Formula  Symmetry  System  Method  V/N [Å^3/atom]  experiment
Mg₃Zn₅O₈  Cm  biaxially strained by -1.5% in the (100) plane  PET-MAD-S 1.6+D3(BJ) (machine-learned potential)  11.5  -
Pb₂SbVO₆  Amm2  -  SevenNet-0 (machine-learned potential)  13.5  -
K₂ClBr  R-3m  biaxially strained by +0.75% in the (0001) plane  PET-OMat-S (machine-learned potential)  35.4  -
Bi₄O₄TeSe  Cmmm  [010] axis strained uniaxially by +1%  PBEsol  19.2  -
NbVCSn  P3m1  at 12 GPa  PET-OMat-S (machine-learned potential)  16.0  -
CaTe  Pm-3m  -  PBE  30.4  CaTe (Fm-3m): volume = 31.93 Å³/atom (diffraction)
MnRuCo₂Si₂  P-3m1  -  PBE  11.8  -
CsCl-type RuAl  -  [110] axis strained uniaxially by +1.2%  r²SCAN  13.3  unstrained RuAl (Pm-3m): volume = 13.39 Å³/atom (diffraction)
InGaNSb  R3m  biaxially strained by +2% in the (0001) plane  PBE  23.1  -
InB₃As₄  P-43m  -  GFN1-xTB (tight binding)  16.4  -
InN  F-43m  -  PBEsol  15.5  InN (P63mc): volume = 15.39 Å³/atom (diffraction)
ScAlN2  C2/m  +2% biaxial strain in the (001) plane  CHGNet 0.3.0 (machine-learned potential)  10.3  -